Calculations on Ta4Ti3 [P6/mmm] with r²SCAN+rVV10 yield a volume of 17.5 Å³ per atom. Calculations on TaNbN [P-3m1] with r2SCAN meta-GGA yield a volume of 13.5 Å³ per atom. Calculations on Mn4HgSeTe4 [I-4] with r2SCAN meta-GGA (remark: not the ground state) yield a volume of 31.4 Å³ per atom. With PET-OMAD-S+D3(BJ) (machine-learned potential), we obtain for CO2 [Pa-3] a volume of 14.7 Å³ per atom. In the lab, it shows a volume of 14.82 Å³/atom (150 K, diffraction). Calculations on ordered InP0.5As0.375Sb0.125 [P3m1] with GGA-PBEsol yield a volume of 27.5 Å³ per atom. With GFN1-xTB (tight binding), we obtain for ordered W0.5Mo0.5Se2 [Cm] (remark: doubtful: it relaxed to a cell whose proportions differ from the given one's by over 8%) a volume of 19.2 Å³ per atom. With GGA-PBEsol, we obtain for CsTlHfF6 [P312] a volume of 23.7 Å³ per atom. Calculations on Na4BaAs2 [R-3m] with AM05 yield a volume of 27.0 Å³ per atom. With PET-OMAD-S (machine-learned potential), we obtain for In2Te [Cmcm] (-1% biaxial strain in the (100) plane) a volume of 28.7 Å³ per atom. With r2SCAN meta-GGA, we obtain for ZrV5N6 [P-3m1] a volume of 9.2 Å³ per atom. Calculations on MnFe [P4/mmm] with DFT-LDA yield a volume of 9.8 Å³ per atom. With Stillinger-Weber (force field), we obtain for ordered Cd0.5Hg0.5Te [R3m] a volume of 33.8 Å³ per atom.